crystal; space group; case; functional; remark; result; measured
cubic Ag2PtSn; F-43m; -; MACE-MPA-0 (machine-learned potential); without LO-TO splitting; top zone-centre optical mode 134 cm⁻¹; -
diantimony tritelluride; -; nanosheet, both in-plane lattice constants changed by +0.5%; PET-MAD-S 1.6 (machine-learned potential); without LO-TO splitting; top zone-centre optical mode 178 cm⁻¹; -
β-nickel monoaluminide; -; -; PBEsol; -; volume 11.7 Å³/atom; volume 11.96 Å³/atom (diffraction)
orthorhombic ordered Ta0.25Nb0.75O2; Pmmm; (001) plane strained biaxially by +0.5%; MACE-MPA-0 (machine-learned potential); -; "strain energy E_s 0.790 meV per atom; ⟨σ_∥⟩ (tension positive) 2.037 GPa"; -
triclinic ordered Ta0.5Nb0.5Sb; P1; P1 ordering, 56% unlike pairs; PET-OMAD-S (machine-learned potential); -; E_f -0.13 eV atom⁻¹; -
orthorhombic LaBCO; -; (001) plane strained biaxially by -1.5%; PBE; doubtful; DOS within ~0.4 eV of E_F 0.344 states/eV per atom; -
orthorhombic Si2CGe; Pmn21; (001) plane strained biaxially by +0.75%; PBEsol; -; "DOS within ~0.2 eV of E_F 0.131 states/eV per atom; strain energy E_s 0.990 meV per atom; ⟨σ_∥⟩ (tension positive) 1.581 GPa"; -
TaNb3N4; C2; C2 order with 44% unlike pairs; PBE; doubtful: it includes the strain energy of another functional's geometry; E_f -1.16 eV atom⁻¹; -
InAlAsBi; Pmm2; -; PBEsol+D3; -; volume 29.7 Å³/atom; -
rocksalt stannous telluride; -; -; PBEsol+SOC; -; volume 31.1 Å³/atom; volume 31.11 Å³/atom (diffraction)
hexagonal ordered Ta0.5Nb0.5N; P-6m2; (10-10) plane strained biaxially by +2.4%; PBEsol; -; "DOS within ~0.2 eV of E_F 0.187 states/eV per atom; ⟨v_F⟩ 4.165 10⁵ m/s; strain energy E_s 24.40 meV per atom; ⟨σ_∥⟩ (tension positive) 15.61 GPa"; -
PdCuIn; P3m1; -; MACE-MPA-0 (machine-learned potential); -; "elastic constant C11 198.8 GPa; elastic constant C12 101.5 GPa; elastic constant C13 72.39 GPa; elastic constant C33 165.0 GPa; elastic constant C44 30.63 GPa"; -
cubic perovskite BaCrO3; Pm-3m; -; SCAN; not the ground state; volume 12.1 Å³/atom; -
tetragonal Mn2Fe3PdNi4; P4mm; uniaxial strain ε = +1.5% along [110]; SevenNet-0 (machine-learned potential); -; volume 12.1 Å³/atom; -
rhombohedral AuAlTe2; R3m; -; PET-OMat-S (machine-learned potential); -; E_f -0.23 eV atom⁻¹; -
orthorhombic SrCu2O3; Cmmm; -3.6% biaxial strain parallel to (010), zero out-of-plane strain; r2SCAN; -; "mean nearest-neighbor separation 2.004 Å; shortest Sr nearest-neighbour distance 2.542 Å; maximum distance from Sr to its first-shell neighbors 2.591 Å"; -